Computed values

r2SCAN run on NaLi2AgSr2S4 in Cm finished: density ρ = 3.364 g/cm3, average nearest-neighbor distance ⟨dNN⟩ = 2.662 Å, a-axis length = 15.82 Å, b lattice parameter = 4.270 Å, c-axis lattice parameter = 7.395 Å, conventional unit-cell parameter β = 117.7 °
r2SCAN run on Al4 Mo3 Nb1 in Pm finished: density ρ = 6.528 g/cm3, average nearest-neighbor distance ⟨dNN⟩ = 2.690 Å, a-axis length = 5.046 Å, b lattice parameter = 4.499 Å, c-axis lattice parameter = 5.513 Å, conventional unit-cell parameter β = 96.60 °
HSE06 run on Ga2 Nb1 Ni2 Ta1 in P-4m2 finished: density ρ = 9.539 g/cm3, average nearest-neighbor distance ⟨dNN⟩ = 2.466 Å, average distance between Ta and its 4 nearest neighbours = 2.466 Å, average distance between Nb and its 4 nearest neighbours = 2.467 Å
r2SCAN run on S1 Se1 Sr6 Te4 in C2/m finished: density ρ = 4.560 g/cm3, average nearest-neighbor distance ⟨dNN⟩ = 3.190 Å, a-axis length = 8.005 Å, b lattice parameter = 13.88 Å, c-axis lattice parameter = 8.004 Å, conventional unit-cell parameter β = 110.0 °
r2SCAN run on NbPt3 in P63/mmc finished: density ρ = 17.99 g/cm3, average nearest-neighbor distance ⟨dNN⟩ = 2.759 Å, a-axis length = 5.567 Å, c-axis lattice parameter = 4.665 Å, ⟨d⟩ from the Pt site to its 12 NNs = 2.810 Å
r2SCAN run on cubic antiperovskite Sr3GeO finished: density ρ = 4.548 g/cm3, average nearest-neighbor distance ⟨dNN⟩ = 2.731 Å, a-axis length = 5.044 Å, ⟨d⟩ from the Sr site to its 2 NNs = 2.522 Å
PBEsol run on Ca1 Mg2 Se3 in Immm finished: density ρ = 4.115 g/cm3, average nearest-neighbor distance ⟨dNN⟩ = 2.730 Å, a-axis length = 3.937 Å, b lattice parameter = 5.645 Å, c-axis lattice parameter = 11.82 Å, ⟨d⟩ from the Se site to its 6 NNs = 2.799 Å
r2SCAN+D3(BJ) run on C5 P4 in R3c finished: density ρ = 1.573 g/cm3, average nearest-neighbor distance ⟨dNN⟩ = 1.509 Å, a-axis length = 9.955 Å, c-axis lattice parameter = 13.58 Å, avg. 1NN shell distance (P site) = 1.544 Å
r2SCAN run on Bi2 Mg4 Rb1 Sb1 in P4/mmm finished: density ρ = 4.660 g/cm3, average nearest-neighbor distance ⟨dNN⟩ = 3.045 Å, a-axis length = 4.762 Å, c-axis lattice parameter = 11.35 Å, ⟨d⟩ from the Rb site to its 20 NNs = 4.379 Å
r2SCAN run on HgTe in F-43m, +1.5% biaxial strain in the (110) plane finished: density ρ = 7.549 g/cm3, average nearest-neighbor distance ⟨dNN⟩ = 2.859 Å, shortest Hg nearest-neighbour distance = 2.859 Å, largest Hg–ligand distance in the first coordination shell = 2.867 Å, out-of-plane strain ε⊥ for the (110) orientation = -1.366 % [lab value: unstrained HgTe (F-43m): density 8.17 g/cm³]
r2SCAN run on Co2 Sn1 Zn1 in Fm-3m, +1.6% biaxial strain in the (110) plane finished: density ρ = 9.307 g/cm3, average nearest-neighbor distance ⟨dNN⟩ = 2.569 Å, shortest Co nearest-neighbour distance = 2.566 Å, largest Co–ligand distance in the first coordination shell = 2.627 Å, out-of-plane strain ε⊥ for the (110) orientation = -1.142 %
r2SCAN run on Hf1 Ru3 Sc2 Si3 in Amm2 finished: density ρ = 7.851 g/cm3, average nearest-neighbor distance ⟨dNN⟩ = 2.550 Å, a-axis length = 3.454 Å, b lattice parameter = 11.77 Å, c-axis lattice parameter = 6.823 Å, ⟨d⟩ from the Hf site to its 11 NNs = 2.840 Å
r2SCAN run on Lu5 O12 Sc1 Ta1 in P1 finished: density ρ = 9.026 g/cm3, average nearest-neighbor distance ⟨dNN⟩ = 2.076 Å, a-axis length = 6.245 Å, b lattice parameter = 6.279 Å, c-axis lattice parameter = 6.323 Å, average distance between Sc and its 6 nearest neighbours = 2.153 Å
r2SCAN run on Cd7SeTe6 in R3m finished: density ρ = 5.641 g/cm3, average nearest-neighbor distance ⟨dNN⟩ = 2.798 Å, a-axis length = 4.597 Å, c-axis lattice parameter = 78.74 Å, ⟨d⟩ from the Cd site to its 4 NNs = 2.815 Å
r2SCAN run on W4Mo3 in R-3m finished: density ρ = 15.38 g/cm3, average nearest-neighbor distance ⟨dNN⟩ = 2.734 Å, a-axis length = 4.472 Å, c-axis lattice parameter = 19.14 Å, ⟨d⟩ from the W site to its 14 NNs = 2.919 Å
r2SCAN run on Ag2 In2 S1 Se3 in C2 finished: density ρ = 5.470 g/cm3, average nearest-neighbor distance ⟨dNN⟩ = 2.545 Å, a-axis length = 13.15 Å, b lattice parameter = 6.124 Å, c-axis lattice parameter = 6.043 Å, conventional unit-cell parameter β = 117.0 °
PBEsol run on Fe3 Se4 in Fd-3m (remark: not the ground state) finished: density ρ = 6.832 g/cm3, average nearest-neighbor distance ⟨dNN⟩ = 2.282 Å, a-axis length = 9.796 Å, ⟨d⟩ from the Se site to its 4 NNs = 2.346 Å [lab value: Fe3 Se4 (monoclinic, pseudo NiAs type, C2/m): density 6.52 g/cm³ (powder, 293 K, X-ray density from cell, neutron diffraction)]
r2SCAN run on Cd2 Y1 in P6/mmm finished: density ρ = 7.133 g/cm3, average nearest-neighbor distance ⟨dNN⟩ = 2.991 Å, a-axis length = 4.887 Å, c-axis lattice parameter = 3.530 Å, ⟨d⟩ from the Cd site to its 3 NNs = 2.822 Å
r2SCAN run on Ti2VAlC2 in P63mc finished: density ρ = 4.561 g/cm3, average nearest-neighbor distance ⟨dNN⟩ = 2.179 Å, a-axis length = 3.015 Å, c-axis lattice parameter = 18.29 Å, ⟨d⟩ from the V site to its 3 NNs = 2.011 Å
PBEsol run on Ag1 Pd3 Ta2 in Pm finished: density ρ = 13.96 g/cm3, average nearest-neighbor distance ⟨dNN⟩ = 2.717 Å, a-axis length = 4.816 Å, b lattice parameter = 4.602 Å, c-axis lattice parameter = 4.862 Å, conventional unit-cell parameter β = 119.4 °
r2SCAN run on Li6PO5Br in F-43m finished: density ρ = 2.728 g/cm3, average nearest-neighbor distance ⟨dNN⟩ = 1.857 Å, a-axis length = 8.272 Å, ⟨d⟩ from the Br site to its 12 NNs = 2.928 Å [lab value: a = 8.297 Å (X-ray diffraction)]
HSE06 run on N3 Rb1 in R-3m finished: density ρ = 2.202 g/cm3, average nearest-neighbor distance ⟨dNN⟩ = 1.640 Å, a-axis length = 4.479 Å, c-axis lattice parameter = 16.60 Å, ⟨d⟩ from the Rb site to its 6 NNs = 3.037 Å [lab value: N3 Rb1 (I4/mcm): density 2.788 g/cm³ (293 K)]
r2SCAN run on Al1 B2 Hf4 Te1 in P-6m2 finished: density ρ = 10.10 g/cm3, average nearest-neighbor distance ⟨dNN⟩ = 2.525 Å, a-axis length = 3.497 Å, c-axis lattice parameter = 13.82 Å, ⟨d⟩ from the B site to its 6 NNs = 2.378 Å
r2SCAN run on MoWN in Pmmn finished: density ρ = 13.54 g/cm3, average nearest-neighbor distance ⟨dNN⟩ = 2.127 Å, a-axis length = 2.881 Å, b lattice parameter = 4.177 Å, c-axis lattice parameter = 5.990 Å, average distance between Mo and its 2 nearest neighbours = 2.155 Å
r2SCAN run on MgY2SiN4 in I-42m finished: density ρ = 4.143 g/cm3, average nearest-neighbor distance ⟨dNN⟩ = 1.954 Å, a-axis length = 5.004 Å, c-axis lattice parameter = 9.164 Å, ⟨d⟩ from the Y site to its 4 NNs = 2.234 Å
PBEsol run on Ga1 In1 S2 in R3m finished: density ρ = 5.175 g/cm3, average nearest-neighbor distance ⟨dNN⟩ = 2.611 Å, a-axis length = 3.573 Å, c-axis lattice parameter = 21.65 Å, ⟨d⟩ from the Ga site to its 6 NNs = 2.469 Å
HSE06 run on Al3 As2 Ga1 Se1 Sn1 in Cm finished: density ρ = 4.150 g/cm3, average nearest-neighbor distance ⟨dNN⟩ = 2.502 Å, a-axis length = 8.231 Å, b lattice parameter = 8.234 Å, c-axis lattice parameter = 7.149 Å, conventional unit-cell parameter β = 124.6 °
r2SCAN run on Co1 Cu2 In2 Ni3 in Fmmm finished: density ρ = 9.368 g/cm3, average nearest-neighbor distance ⟨dNN⟩ = 2.609 Å, a-axis length = 7.265 Å, b lattice parameter = 7.491 Å, c-axis lattice parameter = 7.710 Å, average distance between Ni and its 12 nearest neighbours = 2.648 Å
r2SCAN run on Ba4 Bi3 O10 Sb1 in P1 finished: density ρ = 7.190 g/cm3, average nearest-neighbor distance ⟨dNN⟩ = 2.176 Å, a-axis length = 6.132 Å, b lattice parameter = 7.364 Å, c-axis lattice parameter = 7.543 Å, average distance between Bi and its 4 nearest neighbours = 2.227 Å
r2SCAN run on BaSrRuCdO6 in Cm finished: density ρ = 6.388 g/cm3, average nearest-neighbor distance ⟨dNN⟩ = 2.083 Å, a-axis length = 10.01 Å, b lattice parameter = 5.784 Å, c-axis lattice parameter = 5.870 Å, conventional unit-cell parameter β = 125.1 °
r2SCAN run on LiSr2O6I in R-3 finished: density ρ = 5.417 g/cm3, average nearest-neighbor distance ⟨dNN⟩ = 2.046 Å, a-axis length = 5.618 Å, c-axis lattice parameter = 13.63 Å, ⟨d⟩ from the Li site to its 6 NNs = 2.105 Å
PBEsol run on Na2Rh in Fm-3m finished: density ρ = 3.251 g/cm3, average nearest-neighbor distance ⟨dNN⟩ = 2.912 Å, a-axis length = 6.725 Å, ⟨d⟩ from the Na site to its 4 NNs = 2.912 Å